First-principles data

With RS-DDH, we obtain for Br2Cl4K2Mn (space group I4/mmm) a net moment of 0.33 μB/atom.
Calculations on IrMgRuTi (space group F-43m) (-1% (111) biaxial strain) with HSE06 yield a density of states within about 0.2 eV of the Fermi level of 0.482 states/eV per atom, a mean Fermi velocity of 6.138 10⁵ m/s, an energy relative to the unstrained cell of 3.178 meV/atom and a mean in-plane stress, positive in tension of -3.536 GPa.
With r2SCAN-L, we obtain for SSeZn2 (space group I-42d) (-1% (110) biaxial strain) a volume of 21.0 Å³/atom.
Calculations on GeO3Zn (space group P-1) with r2SCAN+D3(BJ) yield an energy of formation of -1.65 eV/atom.
Calculations on O2RbTl (space group R3m) with PBEsol (remark: doubtful) yield a mean electronic relative permittivity of 5.094, a mean lattice thermal conductivity at 300 K of 4.247 W/(m K), a lattice thermal conductivity across the c axis at 300 K of 5.008 W/(m K), a lattice thermal conductivity along the c axis at 300 K of 2.725 W/(m K), a mean lattice thermal conductivity at 300 K with a single isotope of each element of 4.264 W/(m K) and a long-wavelength refractive index (mean over directions) of 2.257.
With PET-OMat-S (machine-learned potential), we obtain for FeGa2Si (space group P63/mmc) a volume of 13.9 Å³/atom.
With AM05, we obtain for RbIBr2 (space group R-3m) a bulk modulus of 11 GPa.
With r2SCAN, we obtain for Li2Ni3Si (space group R-3m) a volume of 12.1 Å³/atom.
With r2SCAN, we obtain for Ga2PoS4 (space group I4/m) a static permittivity of 12.8.
With DSH, we obtain for PbSe2Zn (space group Cm) a computed smallest direct gap of 2.365 eV.
With vdW-DF2, we obtain for Sc2WN4 (space group Fddd) a volume of 13.9 Å³/atom.
With HSE06, we obtain for AuCsF6Rb (space group Cm) (+2% (010) biaxial strain) a computed band gap of 0.00 eV.
Calculations on NiRhTi2 (space group P4/mmm) (lattice parameters set to Sc2RhNi values) with PET-OMat-S (machine-learned potential) yield a lowest optical phonon at the zone centre (negative if imaginary) of 36.92 cm⁻¹.
With r2SCAN, we obtain for Ca2CuN2 (space group C2/m) (remark: without LO-TO splitting) a top optical phonon of 640 cm-1.
With r2SCAN, we obtain for GaB2As3 (space group Imm2) a lowest optical phonon at the zone centre (negative if imaginary) of 109.0 cm⁻¹, a mean lattice thermal conductivity at 300 K of 72.31 W/(m K) and a mean lattice thermal conductivity at 300 K with a single isotope of each element of 75.10 W/(m K).
Calculations on AlMo3W2 (space group P4/mmm) with r2SCAN yield a density of 12.11 g/cm³, a mean distance to the nearest neighbour of 2.708 Å, a lattice constant a of 3.164 Å, a lattice constant c of 9.346 Å and a mean distance from the Mo site to its 14 nearest neighbours of 2.907 Å.
With vdW-DF2, we obtain for Pt3Se8 (space group R-3) an energy of formation of -0.13 eV/atom.
Calculations on Pb3S2Se3Sn2 (space group R3m) (-0.5% (11-20) biaxial strain) with r2SCAN yield a lowest optical phonon at the zone centre (negative if imaginary) of -34.36 cm⁻¹.
Calculations on GaRbTe2 (space group I4/mcm) with r2SCAN yield a hole mass (harmonic mean over directions) of 0.676 m_e.
Calculations on AlCuSTe (space group Cc) with r2SCAN yield a lowest optical phonon at the zone centre (negative if imaginary) of 72.41 cm⁻¹, a mean electronic relative permittivity of 7.490 and a long-wavelength refractive index (mean over directions) of 2.737.
With r2SCAN, we obtain for AgBaCd2Zn (space group Fmm2) a density of states within about 0.4 eV of the Fermi level of 0.592 states/eV per atom.
With GW (G₀W₀@r2SCAN), we obtain for Ba3C4MgN8 (space group R-3m) a computed band gap of 4.29 eV.
Calculations on AuRu2Sc3 (space group P4/mmm) with r2SCAN yield a density of 8.591 g/cm³, a mean distance to the nearest neighbour of 2.774 Å, a lattice constant a of 3.272 Å, a lattice constant c of 9.637 Å and a mean distance from the Au site to its 14 nearest neighbours of 3.055 Å.
Calculations on Ga3AlPSb3 (space group Pmm2) with r2SCAN (remark: without LO-TO splitting) yield a top optical phonon of 371 cm-1.
With r2SCAN, we obtain for F6Li2MoNa (space group R-3) (under uniaxial strain of +3% in the [0001] direction, other dimensions fixed) a lowest optical phonon at the zone centre (negative if imaginary) of 106.5 cm⁻¹.
Calculations on MoSTe (space group C2/m) (on the lattice of HfSTe) with r2SCAN yield a density of states within about 0.2 eV of the Fermi level of 0.745 states/eV per atom, a spin polarisation near the Fermi level of 84.34 % and a largest spin moment on one atom of 1.952 μB.
With PET-OMAD-S (machine-learned potential), we obtain for Rb2AgBiCl6 (space group Fm-3m) an energy of formation of -1.33 eV/atom.
Calculations on Cu (space group R-3m) with GFN1-xTB (tight binding) yield a volume of 14.0 Å³/atom. Measurements on Cu (Fm-3m) find a volume of 11.81 Å³/atom (diffraction).
Calculations on NiPt7 (space group Fm-3m) with HSE06 yield a largest spin moment on one atom of 1.294 μB, a Poisson's ratio (Hill average) of 0.364, a longitudinal speed of sound in a polycrystal of 4.415 km/s, a transverse speed of sound in a polycrystal of 2.040 km/s and an elastic Debye temperature of 278.7 K.
With r2SCAN, we obtain for wolframite-type MgMoO4 a static permittivity of 14.5. As measured, MgMoO4 (C2/m) has a static permittivity of 7.07 (ceramic, microwave frequency).
With PET-OMAD-S (machine-learned potential), we obtain for Ge2Rh (space group I4/mcm) (remark: without LO-TO splitting) a top optical phonon of 269 cm-1.
Calculations on Pd3Au (space group I4/mmm) with HSE12 yield a density of states within about 0.2 eV of the Fermi level of 0.690 states/eV per atom and a mean Fermi velocity of 5.006 10⁵ m/s.